[GW (G0W0@PBE)] ordered KTa0.5Nb0.5O3 in P4/mmm, No. 123: calculated band gap = 2.69 eV [measured: KTa0.5Nb0.5O3 (alloy): band gap = 3.6 eV]
[SCAN] BaInAs in P6_3/mmc, No. 194: calculated band gap = 0.00 eV
[DFT (LDA)] Pt2NiCd in C2/m, No. 12, (010) in-plane biaxial strain of +1%, no out-of-plane cell relaxation: calculated band gap = 0.00 eV
[HSE06@PBE] AlInO3 in R3c, at 15 GPa: calculated band gap = 4.12 eV
[DFT (LDA)] ordered MgGe0.5Si0.5O3 in R3, No. 146, (0001) biaxial strain, ε = +1%: calculated band gap = 4.32 eV
[GW (G0W0@PBE)] α-germanium(II) selenide in Pnma, No. 62, under uniaxial strain of +1.5% in the [001] direction: calculated band gap = 1.19 eV [measured: unstrained GeSe (orthorhombic, Pnma): band gap = 1.16 eV]
[GFN1-xTB (tight binding)] 10H-carborundum in P3m1, No. 156, under uniaxial strain of -1% in the [1-100] direction: calculated band gap = 2.22 eV [measured: unstrained SiC (phase not stated): band gap = 3.2 eV]
[PBE+D3(BJ)] NaInCl4 (sodium tetrachloroindate) in R-3m, No. 166, external pressure of 4.5 GPa: calculated band gap = 1.96 eV
[GW (G0W0@PBE)] ordered Ga0.75Al0.25P0.25As0.75 in Cm, No. 8, (010) biaxial strain, ε = +2.4%: calculated band gap = 1.38 eV
[HSEsol] ordered In0.75Ga0.25As0.5Sb0.5 in Cm, No. 8: calculated band gap = 0.00 eV
[DFT-r2SCAN] CsCu2Cl3 in Cmcm, No. 63, (001) biaxial strain, ε = +3%: calculated band gap = 2.30 eV [measured: CsCu2Cl3 (Cmcm): optical gap = 4.33 eV (film, 90 K, optical absorption)]
[PBE+D3] ordered In0.5Al0.5P0.5As0.5 in Pmm2, No. 25: calculated band gap = 0.90 eV
[DFT (LDA)] SrAl2ZrO6 in R32, No. 155, in the BaAl2ZrO6 lattice: calculated band gap = 3.30 eV
[B3LYP] GaAlN2 in P3m1, -1.5% biaxial strain in the (0001) plane: calculated band gap = 4.58 eV
[HSE06@PBE] Al2PAs in R3m, +0.75% biaxial strain in the (11-20) plane: calculated band gap = 1.99 eV
[DFT (LDA)] ordered PbSn0.5Ge0.5 in P-4m2, No. 115, under uniaxial strain of -2% in the [110] direction: calculated band gap = 0.00 eV